Computed values

Compound & Space group & Case & Theory & Remark & V/N [A^3/atom] & experiment \\
\hline
cubic perovskite BaRuO3 & Pm-3m & - & DFT-r2SCAN & doubtful & 13.0 & BaRuO3 (R-3m): volume 13.78 Å³/atom (diffraction) \\
SnGeSiN4 & Pm & -1.2% biaxial strain in the (100) plane & DFT-PBEsol & - & 12.7 & - \\
W4MoN5 & Cm & +1% uniaxial strain along [100] & PET-MAD-S 1.6 (machine-learned potential) & - & 10.1 & - \\
Zr3CN & R3c & - & LAK & - & 15.4 & - \\
cotunnite-type calcium difluoride & - & - & SevenNet-0 (machine-learned potential) & - & 12.9 & CaF2 (Fm-3m): volume 13.59 Å³/atom (298 K, diffraction) \\
PbHg4SeTe4 & #160 & - & PET-MAD-S 1.6 (machine-learned potential) & - & 36.5 & - \\
Au2In & P63/mmc & - & DFT-PBE & - & 19.7 & - \\
PbGe2Te3 & #71 & - & DFT-r2SCAN & - & 29.4 & - \\
Zn3SeTe2 & #156 & - & Stillinger-Weber (force field) & - & 26.5 & - \\
Ni4GeSi3 & #4 & - & GFN1-xTB (tight binding) & doubtful: it relaxed to a cell whose proportions differ from the given one's by over 8% & 13.8 & - \\
ScSb3Se3Te3 & #160 & - & PBE+D3(BJ) & - & 28.0 & - \\
AsNbO4 & #115 & - & SevenNet-0 (machine-learned potential) & - & 11.5 & - \\
AgCuIn4 & I422 & -1% biaxial strain in the (110) plane & DFT-PBEsol & - & 20.3 & - \\
potassium lead copper chloride (K2PbCuCl6) & #225 & pressurized to 1 GPa & DFT-PBEsol & - & 26.1 & - \\
InGaNAs & #160 & under uniaxial strain of -2% in the [0001] direction & DFT-PBE & - & 19.5 & - \\
wurtzite gallium(III) nitride & #186 & under uniaxial strain of +2.4% in the [1-100] direction & DFT-PBEsol & - & 11.5 & unstrained GaN (P63mc): volume 11.52 Å³/atom (diffraction) \\
hafnium niobium aluminum carbide (Hf3Nb3Al6C10) & #164 & - & DFT-PBEsol & - & 11.4 & - \\
VSi & Fm-3m & - & DFT-PBEsol & - & 14.2 & - \\
Mg2CdZn5Se8 & R3m & -3% biaxial strain in the (0001) plane & DFT-PBE & - & 24.2 & - \\
GeMo3C3Sn & #156 & pressurized to 10 GPa & PET-OMat-S (machine-learned potential) & - & 14.6 & - \\
CuAsTe2 & #115 & - & SevenNet-0 (machine-learned potential) & - & 28.6 & - \\
tetragonal PbTiO3 & P4mm & - & DFT-r2SCAN & - & 13.0 & volume 12.66 Å³/atom (90 K, diffraction) \\
W3MoS4Se4 & #187 & - & PBE+D3(BJ) & - & 18.6 & - \\
Hf-Mn-Bi compound Hf5MnBi2 & #140 & - & DFT-PBE & - & 22.0 & - \\
Ti-Ta-Nb-Co compound Ti2Ta2NbCo5 & #123 & (110)-plane biaxial strain: +1.5% & DFT-PBE & - & 13.8 & - \\
t-zirconium oxide & - & under uniaxial strain of -2.4% in the [001] direction & MACE-MPA-0 (machine-learned potential) & - & 11.6 & unstrained ZrO2 (P42/nmc): volume 11.16 Å³/atom (diffraction) \\
alpha-germanium & - & - & GFN1-xTB (tight binding) & - & 24.4 & volume 22.63 Å³/atom (diffraction) \\
ilmenite-type MgSnO3 & R-3 & -0.5% biaxial strain in the (0001) plane & WC & - & 11.6 & - \\
farringtonite-type Co3P2O8 & #14 & - & PBE+U & - & 12.7 & volume 11.17 Å³/atom (diffraction) \\
Ru4CSi3 & R3 & - & RPBE & - & 13.0 & - \\
AlHfN2F & #187 & - & DFT-PBE & - & 11.7 & - \\
TaNb2ZrN4 & R3m & - & DFT-PBE & - & 11.1 & - \\